Calculated properties

Q: What does LDA give for wurtzite CuCl (P63mc, hexagonal) (uniaxial strain ε = -1.6% along [1-100])?
A: The me* is 0.18 m₀.
In experiments on unstrained CuCl (F-43m), the electron mass is 0.5 m_e (quoted handbook value).

Q: What does PBE give for LaYNb2O8 (C2) (+2.25% shear strain between [100] and [010])?
A: The me* is 1.36 m₀.

Task: estimate the GLLB-SC result for T2-MgAl2C2.
Answer: me* 0.39 m₀

Q: What does TASK give for Zn4Te2SSe (Amm2)?
A: The me* is 0.21 m₀.

Task: estimate the GLLB-SC result for MgGeN2 (P3m1, trigonal).
Answer: me* 0.19 m₀

Task: estimate the PBE+U result for cubic perovskite KNiF3 (Pm-3m, cubic) (uniaxial strain ε = -2.4% along [110]) (remark: doubtful).
Answer: me* 2.33 m₀

Task: estimate the LDA result for zinc-blende GeC.
Answer: me* 0.32 m₀

Q: What does LDA give for Y3In2Al2GaN8 (Cm, monoclinic) (uniaxial strain ε = -1.2% along [100])?
A: The me* is 0.45 m₀.

Task: estimate the PBE result for ScInN2 (R-3m) (-3% uniaxial strain along [0001]).
Answer: me* 0.45 m₀

Task: estimate the PW91 result for BiSb3Si4O14 (R-3m, rhombohedral).
Answer: me* 0.39 m₀

Q: What does PBE give for Ni2Ti2N3F3 (R3, rhombohedral) (+2% biaxial (0001) strain at constant perpendicular cell length) (remark: doubtful)?
A: The me* is 1.54 m₀.

Task: estimate the r2SCAN result for CsLaZr2O6 (Amm2, orthorhombic) (uniaxial strain ε = -1% along [010]).
Answer: me* 0.68 m₀